Computed values

1. TiHfCN [R-3m]: PBEsol lattice constant a 3.129 Å, lattice constant c 30.44 Å
2. WSSe [P-3m1], atomically thin sheet, layer number N = 1: LDA (remark: doubtful) electron affinity 4.20 eV
3. monoclinic indium monoselenide [C2/m], atomically thin sheet, 4 monolayers: r2SCAN+D3(BJ) computed band gap 1.67 eV; vs expt.: InSe (rhombohedral gamma, R3m): band gap 1.34 eV (few layers, 12 nm, photoluminescence)
4. Ti2NO [R-3m]: LDA density of states within about 0.2 eV of the Fermi level 0.404 states/eV per atom, mean Fermi velocity 5.365 10⁵ m/s
5. fcc copper (111), 12.6 Å slab: rSCAN surface energy 1.50 J/m²; vs expt.: Cu (Fm-3m): mean surface energy 1.65 J/m²
6. Ta2TiC3 [C2/m], O substituting for C (next to 6 Ta), under -0.75% of biaxial strain in the (11-20) plane ({110} on the underlying cubic axes), 1 in 12: PBE density of states within about 0.4 eV of the Fermi level 0.315 states/eV per atom
7. ordered Sn0.25Ge1.75C [Cm], Ga at the C position (GaC) (site 2 of 4), dopant: Ga, 12.5%: PBE density of states within about 0.4 eV of the Fermi level 0.120 states/eV per atom
8. cubic LaAlO3 [Pm-3m]: PBE volume 11.1 Å³ per atom; vs expt.: volume 11.08 Å³/atom (diffraction)
9. CoAu [P4/mmm], (110) surface, 5.9 Å film: PBE work function 4.90 eV
10. D03 Ta3W [Fm-3m]: EAM (force field) elastic Debye temperature 281.1 K
11. Cr3Si-type Nb3Sb: PBEsol density of states within about 0.4 eV of the Fermi level 0.724 states/eV per atom
12. Zn4Si3GeN8 [P1]: r2SCAN mean electronic relative permittivity 4.774, long-wavelength refractive index (mean over directions) 2.185